ordered Mg₀.₅Cd₀.₅S (R3̄m, No. 166) by r²SCAN => calculated minimum vertical gap between the valence and conduction bands 2.15 eV
CsTbSnI₆ (P312, No. 149) by HSE (remark: 4f levels left out) => calculated minimum vertical gap between the valence and conduction bands 3.43 eV, calculated band gap in the presence of spin-orbit coupling 3.18 eV, calculated smallest direct gap including spin–orbit coupling (SOC) 3.18 eV
Ba₂TbAg₅S₆ (C2/m, No. 12) by r²SCAN (remark: 4f levels left out) => calculated minimum vertical gap between the valence and conduction bands 1.83 eV
La₂Ti₂O₇ pyrochlore by HSE => calculated minimum vertical gap between the valence and conduction bands 4.43 eV, calculated band gap in the presence of spin-orbit coupling 4.42 eV; vs measured: La2Ti2O7 (P21): optical gap 4.0 eV; La2Ti2O7 (monoclinic perovskite, P21): band gap 3.8 eV
KNa₂TiCl₆ (P1, No. 1) by HSE => calculated minimum vertical gap between the valence and conduction bands 2.74 eV
Sr(PF₆)Cl (R3m, No. 160) by r²SCAN => calculated minimum vertical gap between the valence and conduction bands 6.17 eV
LiPb2Br4Cl (C2/m) by HSE => calculated minimum vertical gap between the valence and conduction bands 3.92 eV, calculated band gap in the presence of spin-orbit coupling 3.11 eV, calculated smallest direct gap including spin–orbit coupling (SOC) 3.31 eV
α-Li₇VN₄ by HSE => calculated minimum vertical gap between the valence and conduction bands 3.47 eV, calculated band gap in the presence of spin-orbit coupling 3.47 eV
Rb₂KNaCl₄ (Imma, No. 74) by HSE => calculated minimum vertical gap between the valence and conduction bands 6.28 eV, calculated band gap in the presence of spin-orbit coupling 6.24 eV
C₁₆H₁₈N₂O₉ (P1, No. 1) by HSE => calculated minimum vertical gap between the valence and conduction bands 3.86 eV, calculated band gap in the presence of spin-orbit coupling 3.64 eV
BaZrN₂ (I4̄2d, No. 122) by HSE => calculated minimum vertical gap between the valence and conduction bands 3.14 eV, calculated band gap in the presence of spin-orbit coupling 3.08 eV; vs measured: BaZrN2 (P4/nmm): smallest direct gap 1.99 eV (298 K, diffuse reflectance), band gap 1.97 eV (polycrystal, optical absorption edge)
Mn₃Si₂Te₆ (P3̄1c, No. 163) by HSE => calculated minimum vertical gap between the valence and conduction bands 1.61 eV, calculated band gap in the presence of spin-orbit coupling 1.03 eV